DFT results

compound; symmetry; system; functional; remark; result; experiment
monoclinic Al2CuPt; P2/m, monoclinic; -; DFT-PBE; -; "D(E) averaged from about 0.2 eV below to about 0.2 eV above EF 0.322 states/eV per atom; average vF 7.387 10⁵ m/s"; -
orthorhombic WTaN2; Pmm2, orthorhombic; -; vdW-DF2; -; "D(E) averaged from about 0.2 eV below to about 0.2 eV above EF 0.441 states/eV per atom; average vF 4.474 10⁵ m/s"; -
L10 ZnPt; -; (001) biaxial strain, ε = +1%; PET-OMat-S (machine-learned potential); -; softest optical mode frequency at q = 0 (negative if unstable) 152.2 cm⁻¹; -
rhombohedral WNi; R-3m, rhombohedral; -; DFT-PBEsol; -; ΔHf 0.2 eV per atom; -
tetragonal MgKSb; P4/nmm, tetragonal; (001) biaxial strain, ε = -4.5%; DFT (LDA); -; "length of lattice vector a 4.508 Å; c-axis lattice parameter 8.338 Å; density 3.630 g/cm^3; mean NN distance 3.038 Å; smallest first-neighbour distance of potassium 3.422 Å; first-shell K bond distance (max.) 3.738 Å"; unstrained MgKSb (P4/nmm): a = 4.812, c = 8.202 Å (diffraction)
tetragonal ordered In0.5Ga0.5As; P-4m2, tetragonal; constrained to the InGaSb2 lattice; DFT-PBEsol; doubtful; "elastic tensor component C44 26.44 GPa; Poisson's ratio νH in the Hill approximation 0.037; longitudinal wave velocity of the polycrystalline aggregate 3.315 km/s; polycrystalline shear wave velocity 2.298 km/s; θD from elastic constants 235.5 K"; -
La2RuAlO6; P4/mmm; at 2.5 GPa; DFT-PBE; doubtful; net magnetization 0.0 μ_B/atom; -
Zr5CuPb3; P63/mcm; -; DFT-PBE; -; softest optical mode frequency at q = 0 (negative if unstable) 39.30 cm⁻¹; -
alpha-cristobalite-like carbon dioxide; -; -; PET-OMat-S (machine-learned potential); without LO-TO splitting; top zone-centre optical mode 1225 cm⁻¹; CO2 (alpha-CO2 (cubic), Pa-3): highest zone-centre phonon 2344 cm⁻¹ (film, 65 K, infrared transmission spectroscopy)
rhombohedral Cu3Co; R-3m, rhombohedral; (11-20) biaxial strain, ε = -1.5%; DFT-PBEsol; -; "c-axis lattice parameter 24.41 Å; density 9.511 g/cm^3; mean NN distance 2.469 Å; smallest first-neighbour distance of copper 2.469 Å; first-shell Cu bond distance (max.) 2.523 Å; perpendicular strain ε⊥ along the (11-20) normal 1.359 %"; -
monoclinic Li4H3O3Cl; P21/m, monoclinic; -; DFT-PBE; -; volume per atom 11 Å3/atom; -
rhombohedral AlIn2YO6; R3, rhombohedral; -; DFT-PBEsol; -; "modulus of rigidity (Hill average) 72.60 GPa; isotropic Young's modulus in the Voigt–Reuss–Hill (VRH) scheme 189.6 GPa; elastic tensor component C11 307.9 GPa; elastic tensor component C12 155.0 GPa; elastic tensor component C13 100.9 GPa"; -
orthorhombic MoW2O9; Cmmm, orthorhombic; (010) biaxial strain, ε∥ = -4.5%, ε⊥ = 0; DFT (LDA); doubtful: the gap is so narrow that the bands may be crossed or inverted; theoretical energy band gap 0.1 eV; -
Y2TaNbO8; P2; at 4 GPa; PET-OMAD-S (machine-learned potential); -; volume per atom 12 Å3/atom; -
trigonal AlScYN3; P3m1, trigonal; +1.6% strain along [1-100], no Poisson relaxation; PET-OMat-S+D3(BJ) (machine-learned potential); -; "strain-induced change in total energy 3.186 meV/atom; σ_uniaxial (tensile > 0) 5.560 GPa"; -
Ti3V2CN4; R-3m; -; DFT-r2SCAN; doubtful: it includes the strain energy of another functional's geometry; ΔHf -1.5 eV per atom; -
rhombohedral barium titanium oxide; -; pressurized to 15 GPa; DFT-PBE; -; theoretical direct band gap 2.002 eV; BaTiO3 (P4mm) at ambient pressure: smallest direct gap 3.05 eV (298 K, optical absorption)
monoclinic Ga2MgS2Se2; C2, monoclinic; (001) biaxial strain, ε = +2.25%; DFT-PBEsol; -; "length of lattice vector a 8.008 Å; lattice constant b 10.63 Å; c-axis lattice parameter 5.523 Å; density 3.819 g/cm^3; mean NN distance 2.362 Å; smallest first-neighbour distance of gallium 2.302 Å"; -
monoclinic MgGeO2; C2/m, monoclinic; pressurized to 20 GPa; rev-vdW-DF2; doubtful: the k-points may have missed a band edge, or a crossing of bands; electron band mass 0.55 mₑ; -
LuScAl2O6; I-42m; -; SevenNet-l3i5+D3(BJ) (machine-learned potential); -; ΔHf -3.3 eV per atom; -
hexagonal tantalum mononitride; P-6m2, hexagonal; -; DFT-r2SCAN; -; "polycrystalline shear wave velocity 4.144 km/s; θD from elastic constants 617.6 K"; -
HfSi2Ge3; Cm; -; PET-OMAD-S (machine-learned potential); without LO-TO splitting; top zone-centre optical mode 423 cm⁻¹; -
In3Ga4As3Sb4; R3m; +3% uniaxial strain along [0001]; DFT-PBE; -; "strain-induced change in total energy 6.789 meV/atom; σ_uniaxial (tensile > 0) 2.403 GPa"; -
YSc3Al2N6; C2; +2% biaxial strain in the (001) plane; DFT-r2SCAN; -; "mh* (harmonic average over directions) 0.419 mₑ; strain-induced change in total energy 13.26 meV/atom; average in-plane normal stress (+ tensile, − compressive) 9.306 GPa"; -